InAlAs2 (Amm2), neutral As monovacancy (V_As) (next to 3 Al, 1 As and 1 In), supercell size: 48 atoms by r2SCAN meta-GGA => DOS within ~0.4 eV of EF 0.283 states/eV per atom
VW7Mo4Pd4 (I4mm) by r²SCAN+SOC (remark: doubtful: it includes the strain energy of another functional's geometry) => formation enthalpy 0.1 eV atom⁻¹
Ca3Co4Ga2 (C2/m) by r2SCAN meta-GGA => formation enthalpy -0.1 eV atom⁻¹
ceria (CeO2) (Fm-3m) by TASK => computed minimum direct band gap 2.584 eV; vs lab value: smallest direct gap 3.27 eV (cubic fluorite, powder, UV-vis absorption)
Hf2Mo2C3 (C2/m), (001) surface, thickness t = 5.2 Å by r2SCAN meta-GGA => DOS within ~0.2 eV of EF 0.591 states/eV per atom
CsKS (P4/nmm), (100) surface, thickness t = 7.6 Å by HSEsol => computed minimum direct band gap 2.292 eV
CsBi2F7 (Cmmm), (100) surface, 14.5 Å film by r2SCAN meta-GGA => CBM depth below vacuum 2.8 eV
M-type gadolinium tantalate (C2/c), Zn replacing Ta (Zn_Ta), 1 out of 8 by DD-r²SCANH => computed largest energy gap near the Fermi level 3.827 eV, computed gap between the highest occupied and lowest unoccupied levels 0.657 eV, cell spin magnetic moment 53 μ_B, maximum local spin moment 6.960 μ_B
YMnSiN (P4/nmm) by MACE-MPA-0 (machine-learned potential) => formation enthalpy -1.0 eV atom⁻¹
Mg2Ni3As (P63/mmc), (10-10) surface, thickness t = 4.3 Å by DFT (PBEsol) => workfunction 4.0 eV
CoInAgCu2 (Cmcm) by PBEsol+SOC => magnetic moment per atom 0.3 μB per atom
Ba5Nb4O15 (P-3m1), Te substituting for Nb (6-fold site), 1 in 4 by HSE06 hybrid DFT => a 5.829 Å, unit-cell edge length c 11.85 Å, average distance from the dopant site to its 6 nearest neighbors 2.056 Å, ΔV/V (per-atom volumes) 1.614 %